Calculated properties

Compound; Space group; experimental value; Functional; Calculated band-gap energy [eV]
NaC4N3; P-1, No. 2; -; DD-r2SCANH; 7.21
LaCdAsO; P4/nmm; -; DFT-HSE06; 1.84
Hf17Pd17Sn16H4; I-4; -; DFT-r2SCAN; 0.50
Li4WO5; I4; Li4WO5 (P-1): band gap 4.12 eV (powder, UV-Vis diffuse reflectance); DD-r2SCANH with spin-orbit coupling; 5.85